First-principles data

crystal, symmetry, system, method, remark, result, experimental value
SrAg3Al2, P6/mmm, -, MACE-MPA-0 (machine-learned potential), -, elastic stiffness coefficient c44 32.17 GPa; Poisson's ratio (Voigt–Reuss–Hill average) 0.298; polycrystalline longitudinal sound velocity 3.835 km/s; polycrystalline shear wave velocity 2.058 km/s; Debye temperature (elastic) 246.3 K, -
trigonal Fe₂MgBa₃O₉, P3̄m1, -, PET-OMat-S (machine-learned potential), -, elastic stiffness coefficient c44 52.75 GPa; Poisson's ratio (Voigt–Reuss–Hill average) 0.257; polycrystalline longitudinal sound velocity 5.525 km/s; polycrystalline shear wave velocity 3.158 km/s; Debye temperature (elastic) 440.8 K, -
tetragonal Pt₆MoNb, P4/mmm, -, MACE-MPA-0 (machine-learned potential), -, elastic stiffness coefficient c44 102.3 GPa; Poisson's ratio (Voigt–Reuss–Hill average) 0.344; polycrystalline longitudinal sound velocity 4.639 km/s; polycrystalline shear wave velocity 2.262 km/s; Debye temperature (elastic) 301.1 K, -
trigonal CuNb₂CS₂, P3m1, -, SevenNet-0 (machine-learned potential), -, elastic stiffness coefficient c44 34.99 GPa; Poisson's ratio (Voigt–Reuss–Hill average) 0.366; polycrystalline longitudinal sound velocity 5.881 km/s; polycrystalline shear wave velocity 2.703 km/s; Debye temperature (elastic) 368.8 K, -
tetragonal Pd₂Ni₂Co, I4/mmm, -, EAM (force field), -, elastic stiffness coefficient c44 81.34 GPa; Poisson's ratio (Voigt–Reuss–Hill average) 0.354; polycrystalline longitudinal sound velocity 4.770 km/s; polycrystalline shear wave velocity 2.269 km/s; Debye temperature (elastic) 325.9 K, -
RbPbBi, P63mc, on the lattice of RbSnBi, N12, -, elastic stiffness coefficient c44 11.05 GPa; Poisson's ratio (Voigt–Reuss–Hill average) 0.284; polycrystalline longitudinal sound velocity 2.208 km/s; polycrystalline shear wave velocity 1.213 km/s; Debye temperature (elastic) 116.4 K, -
hexagonal Rh₃Nb, P6₃/mmc, -, PET-OMAD-S (machine-learned potential), -, elastic stiffness coefficient c44 115.5 GPa; Poisson's ratio (Voigt–Reuss–Hill average) 0.295; polycrystalline longitudinal sound velocity 6.190 km/s; polycrystalline shear wave velocity 3.337 km/s; Debye temperature (elastic) 457.8 K, -
tetragonal PbAg₈, I4/mmm, -, PET-MAD-S 1.6 (machine-learned potential), -, elastic stiffness coefficient c44 29.61 GPa; Poisson's ratio (Voigt–Reuss–Hill average) 0.378; polycrystalline longitudinal sound velocity 3.116 km/s; polycrystalline shear wave velocity 1.381 km/s; Debye temperature (elastic) 175.2 K, -
tetragonal TaVGe, I4/mmm, -, r2SCAN meta-GGA, doubtful: the cell is unstable against strain in DFT, elastic stiffness coefficient c44 33.84 GPa; Poisson's ratio (Voigt–Reuss–Hill average) 0.402, -
tetragonal Al₂Ba₂O₅, P4/mmm, under 20 GPa, PET-MAD-S 1.6 (machine-learned potential), -, elastic stiffness coefficient c44 117.5 GPa; Poisson's ratio (Voigt–Reuss–Hill average) 0.292; polycrystalline longitudinal sound velocity 7.467 km/s; polycrystalline shear wave velocity 4.049 km/s; Debye temperature (elastic) 590.2 K, -
tetragonal Ni₅Mn₄, I4/mmm, -, MACE-MPA-0 (machine-learned potential), not the ground state, elastic stiffness coefficient c44 123.2 GPa; Poisson's ratio (Voigt–Reuss–Hill average) 0.185; polycrystalline longitudinal sound velocity 5.199 km/s; polycrystalline shear wave velocity 3.233 km/s; Debye temperature (elastic) 465.8 K, -
Cd5BeSe4Te2, P3m1, -, DFT (PBEsol), -, elastic stiffness coefficient c44 12.26 GPa; Poisson's ratio (Voigt–Reuss–Hill average) 0.391; polycrystalline longitudinal sound velocity 3.392 km/s; polycrystalline shear wave velocity 1.438 km/s; Debye temperature (elastic) 158.8 K, -
tetragonal Ga₂SbBi, P4̄m2, -, r2SCAN meta-GGA, -, elastic stiffness coefficient c44 34.85 GPa; Poisson's ratio (Voigt–Reuss–Hill average) 0.253; polycrystalline longitudinal sound velocity 3.637 km/s; polycrystalline shear wave velocity 2.090 km/s; Debye temperature (elastic) 221.5 K, -
rutile SnO2, P42/mnm, -, rigid-ion Morse (force field), -, elastic stiffness coefficient c44 125.5 GPa; Poisson's ratio (Voigt–Reuss–Hill average) 0.269; polycrystalline longitudinal sound velocity 7.277 km/s; polycrystalline shear wave velocity 4.091 km/s; Debye temperature (elastic) 592.5 K, "C44 103.7 GPa (single crystal), Poisson's ratio 0.291 (polycrystal, 293 K), longitudinal speed of sound 6.95 km/s (cassiterite), transverse speed of sound 3.809 km/s (single crystal, Voigt-Reuss-Hill average of ultrasonic elastic constants), Debye temperature 570 K"
rhombohedral WV₃Ta₂, R3̄m, -, PET-OMAD-S (machine-learned potential), -, elastic stiffness coefficient c44 69.57 GPa; Poisson's ratio (Voigt–Reuss–Hill average) 0.358; polycrystalline longitudinal sound velocity 4.723 km/s; polycrystalline shear wave velocity 2.222 km/s; Debye temperature (elastic) 300.5 K, -
trigonal InSiS₃, P3̄1m, -, MACE-MPA-0+D3(BJ) (machine-learned potential), -, elastic stiffness coefficient c44 6.44 GPa; Poisson's ratio (Voigt–Reuss–Hill average) 0.274, -
tetragonal Li₈Pt, I4/mmm, -, PET-OMat-S (machine-learned potential), -, elastic stiffness coefficient c44 13.05 GPa; Poisson's ratio (Voigt–Reuss–Hill average) 0.300; polycrystalline longitudinal sound velocity 3.516 km/s; polycrystalline shear wave velocity 1.880 km/s; Debye temperature (elastic) 243.3 K, -
rhombohedral ordered Mg₀.₂Cd₀.₈Se₀.₄Te₀.₆, R3m, -, MACE-MPA-0 (machine-learned potential), -, elastic stiffness coefficient c44 10.43 GPa; Poisson's ratio (Voigt–Reuss–Hill average) 0.344; polycrystalline longitudinal sound velocity 3.254 km/s; polycrystalline shear wave velocity 1.588 km/s; Debye temperature (elastic) 164.4 K, -
cubic GaFeCo₂, Fm3̄m, -, HSEsol, -, elastic stiffness coefficient c44 57.68 GPa; largest on-site spin moment 3.178 Bohr magnetons; Poisson's ratio (Voigt–Reuss–Hill average) 0.316; polycrystalline longitudinal sound velocity 4.898 km/s; polycrystalline shear wave velocity 2.539 km/s; Debye temperature (elastic) 377.0 K, -
tetragonal CuMgP, P4/nmm, -, DFT (PBEsol), -, elastic stiffness coefficient c44 58.74 GPa; Poisson's ratio (Voigt–Reuss–Hill average) 0.296; polycrystalline longitudinal sound velocity 6.049 km/s; polycrystalline shear wave velocity 3.254 km/s; Debye temperature (elastic) 440.6 K, -
tetragonal Ir₆AgPt, P4/mmm, -, PET-OMat-S (machine-learned potential), -, elastic stiffness coefficient c44 139.8 GPa; Poisson's ratio (Voigt–Reuss–Hill average) 0.310; polycrystalline longitudinal sound velocity 4.650 km/s; polycrystalline shear wave velocity 2.440 km/s; Debye temperature (elastic) 329.8 K, -
tetragonal Al₂Mg₆Sr, P4/mmm, -, PET-OMAD-S (machine-learned potential), -, elastic stiffness coefficient c44 29.37 GPa; Poisson's ratio (Voigt–Reuss–Hill average) 0.285; polycrystalline longitudinal sound velocity 5.263 km/s; polycrystalline shear wave velocity 2.887 km/s; Debye temperature (elastic) 332.5 K, -
cubic AlAg₂Ti, Fm3̄m, -, AM05, -, elastic stiffness coefficient c44 89.51 GPa; Poisson's ratio (Voigt–Reuss–Hill average) 0.362, -
rhombohedral Cu₆Ta₇, R3̄m, -, ADP (force field), -, elastic stiffness coefficient c44 18.64 GPa; Poisson's ratio (Voigt–Reuss–Hill average) 0.406; polycrystalline longitudinal sound velocity 4.260 km/s; polycrystalline shear wave velocity 1.692 km/s; Debye temperature (elastic) 228.2 K, -